Computed values

Heusler Ni2MnSb
functional: PET-OMat-S (machine-learned potential)
mean atomic volume: 13.8 Å3/atom
experimental value: volume 13.50 Å³/atom (diffraction)

BaPbHf2O6 (space group P4/mmm)
functional: PBEsol
remark: doubtful
me*: 0.84 m_e

MoVS2Se2, 2D slab
functional: PBE
remark: doubtful
electron work function: 4.85 eV

GaIn4AlTe3Se3, 2D slab
functional: HSE06@PBE
remark: doubtful
ionization potential: 5.86 eV

wurtzite cadmium monoxide (space group P6_3mc, hexagonal)
functional: WC
lowest zone-center optical phonon frequency (negative if imaginary): 54.32 cm-1

AuCu3-type In3Y
functional: MACE-MPA-0 (machine-learned potential)
mean atomic volume: 25.1 Å3/atom
experimental value: volume 24.33 Å³/atom (diffraction)

bismuth selenide chloride (space group Pnma, orthorhombic), 6 GPa
functional: r²SCAN
calculated lowest direct band-gap energy E_dir: 1.637 eV

NbCrS4 (space group P-6m2, hexagonal), +1.2% equibiaxial strain in (0001)
functional: rVV10
remark: doubtful
strain along the (0001) plane normal: -0.473 %

ordered Sn0.5Ge0.5 (space group P3m1, trigonal), -2% equibiaxial strain in (0001)
functional: LDA
mean atomic volume: 27.4 Å3/atom

Hf4C3N (space group Pm-3m, cubic)
functional: r²SCAN
DOS within ~0.2 eV of EF: 0.151 states/eV per atom
Voigt–Reuss–Hill shear modulus: 209.5 GPa
Hill Young's modulus EH: 497.3 GPa
elastic modulus C11: 561.9 GPa
elastic modulus C12: 116.2 GPa
elastic modulus C44: 201.0 GPa

BiRuSr2O6 (space group Fm-3m, cubic)
functional: PET-OMat-S (machine-learned potential)
remark: not the ground state
elastic modulus C11: 272.0 GPa
elastic modulus C12: 57.67 GPa
elastic modulus C44: -72.38 GPa

GeSi5 (space group I-4m2), -2.25% biaxial strain in the (001) plane
functional: GFN1-xTB (tight binding)
mean atomic volume: 21.8 Å3/atom